Benchmark for CeIr2B2C (I4/mmm)

Lattice constant c: calculated: r²SCAN 10.3 Å | measured: 10.357 Å
Lattice constant a: calculated: r²SCAN 3.852 Å | measured: 3.849 Å
Volume: calculated: r²SCAN 12.71 Å³/atom; GGA-PBEsol 12.51 Å³/atom; MACE-MPA-0 (machine-learned potential) 12.82 Å³/atom; GGA-PBE 12.82 Å³/atom; SG4 12.46 Å³/atom | measured: 12.79 Å³/atom (diffraction)